Computed values

ordered Ge₀.₅Si₀.₅O₂(001) surface (P2₁), 14.1 Å slab; HSE06@PBE; theoretical direct band gap: 4.900 eV
wurtzite zinc monosulfide(112̄0) surface, 5.8 Å slab; HSE06@PBE; theoretical direct band gap: 3.836 eV; vs observed: bulk ZnS (2H, P63mc): band gap 3.91 eV (2 K, gap at Gamma)
SiO2 (P21), (100) surface, 4.3 Å film; PBE0@PBE; theoretical direct band gap: 8.229 eV; vs observed: bulk SiO2 (P42/mnm): optical gap 8.75 eV (single crystal, 290 K, optical absorption threshold)
zinc-blende InP (F-43m); HSE06@PBE; theoretical direct band gap: 1.335 eV; vs observed: band gap 1.35 eV (cubic (-43m))